fergusonite LaNbO4 by B3LYP → calculated energy band gap 6.1 eV; vs experiment: band gap = 4.35 eV (monoclinic fergusonite, powder, UV-vis diffuse reflectance)
akimotoite (MgSiO3) by DFT-PBEsol → volume 9 Å3/atom; vs experiment: volume = 8.75 Å³/atom (diffraction)
GdRh2Si2 (I4/mmm) by DFT (r2SCAN) → lattice parameter a 4.049 Å, unit cell dimension c 10.022 Å; vs experiment: a = 4.042, c = 9.986 Å (ThCr2Si2-type tetragonal, powder X-ray diffraction)
Ni2Si (Pnma) by vdW-DF3-opt2 → elastic stiffness constant C33 335 GPa, elastic stiffness constant C44 51.9 GPa, elastic stiffness constant C66 65.5 GPa
orthorhombic CsYHgSe3 (Cmcm) by rev-vdW-DF2 → volume 31 Å3/atom; vs experiment: volume = 30.65 Å³/atom (153 K, diffraction)
delta′-LiAl3 by B3LYP → lattice parameter a 4.053 Å; vs experiment: a = 4.01 Å (δ' (L1_2), precipitate in Al-Li alloys)
CsCu2I3 (Cmcm) by r2SCANh → volume 36 Å3/atom; vs experiment: volume = 34.94 Å³/atom (diffraction)
CrBr3 (R-3) by r2SCAN+D4 (remark: with HSE06's ε∞) → highest zone-center phonon frequency with LO-TO splitting 313 cm⁻¹
orthorhombic KVO3 (Pbcm) by r2SCAN+D3 → formation enthalpy -2.5 eV/atom; vs experiment: formation enthalpy = -1170 kJ/mol (orthorhombic)
vacancy-ordered double perovskite Cs2TeBr6 by RPBE → formation enthalpy -1.1 eV/atom
trigonal BiTeI (P3m1) by HSEsol → ion-clamped dielectric constant 10.6; vs experiment: electronic permittivity = 19 (in the basal plane)
tetragonal LiBa4Ga5Se12 (P-42_1c) by vdW-DF2 → calculated minimum direct energy gap 1.27 eV
cubic LaB6 (Pm-3m) by RPBE → bulk modulus K 167 GPa; vs experiment: bulk modulus = 170 GPa (single crystal, 200 K, ultrasonic)
cubic LaIn3 (Pm-3m) by BLYP → volume 30 Å3/atom
Cu by DFT (r2SCAN) → shear modulus (isotropic average) 58.1 GPa, E_iso 156 GPa, elastic stiffness constant C12 145 GPa, elastic stiffness constant C13 145 GPa, elastic stiffness constant C44 92.3 GPa, elastic stiffness constant C66 92.3 GPa; vs experiment: shear modulus = 48.3 GPa (293 K, isotropic aggregate), Young's modulus = 130 GPa (fcc, 298 K), C12 = 122.5 GPa (fcc), C44 = 75.3 GPa (cubic, single crystal, 298 K, adiabatic), C66 = 75.2 GPa (single crystal)
orthorhombic Rb3Ti3O(PO4)3(P2O7) (Pca2_1) by rVV10 → lattice parameter a 18.411 Å, unit-cell edge length b 6.375 Å, unit cell dimension c 14.921 Å; vs experiment: a = 18.297, b = 6.304, c = 14.794 Å (orthorhombic, single crystal, 296.15 K, single-crystal XRD, on the paper's own axes)